DFT-PBEsol run on CaH2 in Fm-3m, P = 1.5 GPa finished: cell volume per atom = 12.5 Å3/atom [observed: CaH2 (Pnma) at ambient pressure: volume = 12.23 Å³/atom (293 K, diffraction)]
DFT-PBEsol run on γ-H2CdO2 finished: longest O–X distance (X = first-shell neighbor) = 1.015 Å
DFT-PBEsol run on wurtz-stannite AgCd2GaS4 finished: cell volume per atom = 22.8 Å3/atom [observed: volume = 23.30 Å³/atom (293 K, diffraction)]
DFT-PBEsol run on BiSbTe3, 2D sheet, both in-plane lattice constants changed by -1.5% finished: electron affinity (EA) = 4.15 eV
Tersoff (force field) run on 3C-SiC in F-43m, +1% biaxial (001) strain at constant perpendicular cell length finished: strain energy = 3.415 meV/atom, average in-plane normal stress (+ tensile, − compressive) = 5.314 GPa
DFT-PBEsol run on La2MnAlO6 in P4/mmm, P = 4 GPa finished: relative volume change = -1.874 %
DFT-PBEsol run on Cu4HfS4 in I-42m (remark: doubtful: it includes the strain energy of another functional's geometry) finished: ΔHf = -0.61 eV atom⁻¹
DFT-PBEsol run on MoS2, 2D sheet, both in-plane lattice constants changed by -1.2% finished: electron affinity (EA) = 3.99 eV
LDA+U run on MnSnCl6 in R3 finished: maximum atom-resolved spin moment = 4.550 μB
PET-OMat-S+D3(BJ) (machine-learned potential) run on B3V3N8 in Pm (remark: without LO-TO splitting) finished: highest phonon wavenumber at q = 0 (without LO–TO splitting) = 1318 cm-1
rev-vdW-DF2 run on θ-Al2Cu in I4/mcm finished: DOS within ~0.2 eV of EF = 0.335 states/eV per atom
PET-OMat-S (machine-learned potential) run on MoCrC2 in P63/mmc finished: ΔHf = -0.02 eV atom⁻¹